First-principles data

Within DFT-HSE06, TiSi2C3 (Pmm2, No. 25) is found to have a calculated min. direct gap of 2.306 eV.
InBiO3 (R-3, No. 148) (pressurized to 2 GPa) was studied in DFT-r2SCAN, where its calculated min. direct gap equals 2.211 eV.
Measurements on unstrained ZnTe (F-43m) find a band gap of 2.26 eV (298 K). ZnTe (P6422, No. 181) ((11-20) biaxial strain, ε∥ = +2.4%, ε⊥ = 0) was studied in DFT-HSE06, where its calculated min. direct gap equals 1.119 eV, its strain-induced change in total energy equals 11.26 meV atom⁻¹ and its mean biaxial stress (tension positive) equals 2.727 GPa.
Within rev-vdW-DF2, Cs2PdBr4 (I4/mmm, No. 139) (lattice fixed to that of Rb2PdBr4) is found to have a calculated min. direct gap of 1.220 eV.
SrCdO2 (P3121) (on the lattice of SrZnO2) was studied in vdW-DF3-opt2, where its calculated min. direct gap equals 1.907 eV.
AlB2N3 (Imm2, No. 44) (-1% equibiaxial strain in (010)) was studied in TASK, where its calculated min. direct gap equals 4.433 eV.
When unstrained ZnS (zincblende, F-43m) is measured, the band gap is 3.7 eV (300 K). Within DFT-HSE06, ZnS (P3m1, No. 156) (-0.5% equibiaxial strain in (10-10)) is found to have a calculated min. direct gap of 3.341 eV, a strain-induced change in total energy of 0.426 meV atom⁻¹ and a mean biaxial stress (tension positive) of -0.684 GPa.
When HfSe2 (P-3m1) is measured, the smallest direct gap is 2.02 eV (1T, reflectivity). 1T-HfSe2 (P-3m1, No. 164) was studied in PBE0, where its calculated min. direct gap equals 2.987 eV.
Ga2AlPAs2 (P3m1, No. 156) (-0.75% equibiaxial strain in (0001)) was studied in RS-DDH, where its calculated min. direct gap equals 1.804 eV.
Within DFT-r2SCAN, SrHfP2O8 (C2/m, No. 12) is found to have a calculated min. direct gap of 5.399 eV.
ordered GeS1.5Se0.5 (Pm, No. 6) (-2% equibiaxial strain in (100)) was studied in DFT-HSE06, where its calculated min. direct gap equals 0.844 eV.
MgCu2ZrTe4 (I-42m) was studied in DFT-HSE06, where its calculated min. direct gap equals 1.633 eV.
Within DFT-HSE06, CuAlSn2O6 (R3, No. 146) (pressurized to 4 GPa) (remark: doubtful) is found to have a calculated min. direct gap of 1.210 eV.
Within vdW-DF-C09, Au2SiS3 (Cc, No. 9) (lattice fixed to that of Au2GeS3) is found to have a calculated min. direct gap of 0.949 eV.
ordered InP0.2As0.8 (I-4m2, No. 119) was studied in DFT-r2SCAN, where its calculated min. direct gap equals 0.253 eV.
Within GW (G₀W₀@PBEsol), PTeS2 (P1, No. 1) is found to have a calculated min. direct gap of 1.760 eV.
MgZn3Se2Te2 (P3m1, No. 156) (lattice fixed to that of CdZn3Se2Te2) was studied in r2SCAN+D3(BJ)+SOC, where its calculated min. direct gap equals 0.713 eV.
ZnMoN2 (P63/mmc, No. 194) (+1% equibiaxial strain in (0001)) was studied in DFT-PBEsol, where its calculated min. direct gap equals 1.535 eV.
Within DSH, K2Ba2BiSb (P-4m2, No. 115) is found to have a calculated min. direct gap of 1.888 eV.
CdMgSTe (Pmm2, No. 25) was studied in revPBE0, where its calculated min. direct gap equals 2.678 eV.
Within DFT (LDA), Ruddlesden-Popper Sr2TiO4 (I4/mmm) (+3.6% shear strain between [110] and [001]) is found to have a calculated min. direct gap of 2.054 eV.
Within AM05, ordered Mg0.75Cd0.25O (P-6m2, No. 187) is found to have a calculated min. direct gap of 1.773 eV.
CdI2-type HfS2 (+1.5% equibiaxial strain in (0001)) was studied in QSGW, where its calculated min. direct gap equals 3.234 eV.
Within HISS, TiSn2S4Se2 (P-3m1, No. 164) is found to have a calculated min. direct gap of 1.419 eV.
Within optB86b-vdW, RbCaSbBr6 (P312) is found to have a calculated min. direct gap of 2.926 eV.
HfPtO4 (I41md, No. 109) was studied in MS-B86bl, where its calculated min. direct gap equals 1.339 eV.
Within vdW-DF3-opt1, LiAs3O8 (C2/m, No. 12) (remark: doubtful: it relaxed to a cell whose proportions differ from the given one's by over 8%) is found to have a calculated min. direct gap of 0.913 eV.
Within B3LYP, K2NiF4-type Ba2ZrO4 (pressurized to 6 GPa) is found to have a calculated min. direct gap of 5.207 eV.
AgAlO2 (P63/mmc) (+2.25% shear strain between [11-20] and [0001]) was studied in DFT (LDA), where its calculated min. direct gap equals 2.510 eV.
Within RS-DDH, BaCaGe4O10 (P1) is found to have a calculated min. direct gap of 5.192 eV.
Measurements on BiNbO4 (P-1) find an optical gap of 3.36 eV (at an unstated temperature, by diffuse reflectance, on a polycrystal). Within DFT (LDA), BiNbO4 (I41/a, No. 88) is found to have a calculated min. direct gap of 3.118 eV.
Within DSH, Al2PAs (Pmc21) (+0.5% uniaxial strain along [100]) is found to have a calculated min. direct gap of 2.566 eV.